InSbSe3 in Cmc2_1, isolated sheet, number of layers: 2 | rVV10 | cleavage energy E_cl: 0.4 J/m2
GeSi2C2Sn in P6_3mc, neutral Sn-on-Ge antisite (SnGe), relative to the pure elements, supercell of 36 atoms | OFR2 (remark: doubtful: it includes the strain energy of another functional's geometry) | formation energy: 1.5 eV
Sc8Te11Se in C2 | MACE-MPA-0 (machine-learned potential) | G_VRH: 23.31 GPa | VRH Young's modulus: 55.67 GPa | highest zone-center phonon frequency of the computed cell: 235.9 cm-1 | energy of mixing ΔE_mix (reference states: Sc2Te3 and Sc2Se3, both in space group Fddd): 4.239 meV per atom | ν_H: 0.194 | longitudinal sound velocity v_l (polycrystalline): 3.482 km/s
Ga (0 1 0) in Cmcm, 12.0 Å thick | DFT-HSE06 (remark: doubtful: it includes the strain energy of another functional's geometry) | surface energy σ: 0.7 J/m2; vs measured: Ga (Cmce): mean surface energy = 0.77 J/m² (293 K)
PtCaSb in Pnma, Si on the Sb site (SiSb), site fraction 1/8 | r²SCAN+SOC (remark: doubtful: it includes the strain energy of another functional's geometry) | substitution energy: 0.1 eV
WHgO4 in C2/c | DFT-r2SCAN | unit-cell parameter a: 11.38 Å | lattice parameter b: 6.070 Å | lattice parameter c: 5.146 Å; vs measured: a = 11.361, b = 6.013, c = 5.148 Å (neutron powder diffraction, on the paper's own axes)
SiTe in Cmc2_1, isolated sheet, number of layers: 2 | HSE06+D3 | calculated electronic band gap: 1.2 eV; vs measured: bulk SiTe (amorphous): optical gap = 1.24 eV (mobility edge to mobility edge transition, pump-probe reflectivity)
Mg2LaAs2, (10-11) film, about 10 Å thick (on the ordered crystal's own axes), with P for the outermost As | DFT-HSE06 | vacuum work function: 4.4 eV